Calculated properties

We ran DFT (PBE) on ScNbBO in Pmmn and found that its G is 146 GPa and its modulus of elasticity in tension is 354 GPa.
When LiSrP in P63/mmc is calculated with r2SCAN meta-GGA, the average volume per atom is 22.2 Å³/atom.
We ran DFT (PBE) on Ba2NiIrO6 in C2/m and found that its net spin moment is 0.00 Bohr magnetons per atom.
We ran r2SCAN meta-GGA on Li3PSe4 in I-42m and found that its average volume per atom is 23.0 Å³/atom.
We ran r2SCAN meta-GGA on Ca2In2Te3 in R-3m and found that its formation energy per atom is -1.20 eV atom⁻¹.
We ran r2SCAN+U on Ba3FeO5 in Pnma and found that its formation energy per atom is -2.49 eV atom⁻¹.
We ran DD-r2SCANH with spin-orbit coupling on YPaO4 in P4/mmm and found that its excess of the smallest direct bandgap over the fundamental bandgap at the DD-r2SCANH level is 0.27 eV.
We ran r2SCAN+U fit to orders, mean field on K2MnOF4 in P4/mmm (transition: Néel) and found that its Néel temperature in the mean-field approximation from a fit to the energies of magnetic configurations is 462 K.
When Cs2Bi2ThSe6 in P-31m is calculated with r2SCAN+rVV10, the crystallographic density Dx is 5.75 g/cc, the ΔE vs. competing phases is 8 meV/atom and the cohesive energy (E_coh) is 3.88 eV atom⁻¹.
We ran HSE06 hybrid DFT on ThHfSe4 in P2/m and found that its theoretical energy band gap is 1.74 eV.
We ran r2SCAN meta-GGA on MnAu in P4/mmm and found that its average volume per atom is 16.4 Å³/atom.
When CoNi14In7 in C2/m is calculated with r2SCAN meta-GGA, the formation energy per atom is -0.10 eV atom⁻¹.
When VMnRu2 in Fm-3m is calculated with r2SCAN meta-GGA, the formation energy per atom is -0.29 eV atom⁻¹.
In the lab, KEuPSe4 (P21/m) shows a volume of 29.30 Å³/atom (173 K, diffraction). When KEuPSe4 in P21/m is calculated with r2SCAN+rVV10, the average volume per atom is 28.4 Å³/atom.
When K2AuCrF6 in P-3m1 is calculated with r2SCAN+U, the theoretical energy band gap is 1.96 eV.
When MgCuAs in Pnma is calculated with HSEsol, the theoretical minimum direct band gap is 0.66 eV, the crystallographic density Dx is 5.64 g/cc and the ΔE vs. competing phases is -66 meV/atom.
We ran r2SCAN meta-GGA on Be10B3C2 in I4/mmm and found that its average volume per atom is 7.4 Å³/atom.
We ran r2SCAN meta-GGA on Sc3Zr3C2S4 in R3m and found that its net spin moment is 0.00 Bohr magnetons per atom.
When CsKHg2F6 in Fm-3m is calculated with r2SCAN meta-GGA, the theoretical minimum direct band gap is 1.16 eV.
When Ni3Si (trinickel silicide) in I4/mmm is calculated with r2SCAN meta-GGA, the average volume per atom is 10.4 Å³/atom.
We ran r2SCAN+rVV10 on Sc3InO6 in R3 and found that its net spin moment is 0.00 Bohr magnetons per atom.
When ThOF2 in I41/amd is calculated with PBEsol, harmonic, the lowest Γ-point optical phonon frequency (PBEsol, negative if imaginary) is 23 cm-1, the PBEsol maximum zone-center phonon frequency without the nonanalytic term is 585 cm-1, the lowest phonon frequency at cell-doubling q-points (PBEsol, negative if imaginary) is -33 cm-1, the largest imaginary phonon frequency from PBEsol (shown as negative, 0 if none) is -33 cm-1 and the maximum phonon frequency (PBEsol) is 585 cm-1.
When Mn2FeSbO6 in R3 (transition: Curie) is calculated with r2SCAN+U fit to orders, mean field, the MFA Curie temperature from a fit to different magnetic orderings is 395 K.
When CoMn3O8 in Pm is calculated with r2SCAN+U, the formation energy per atom is -1.58 eV atom⁻¹.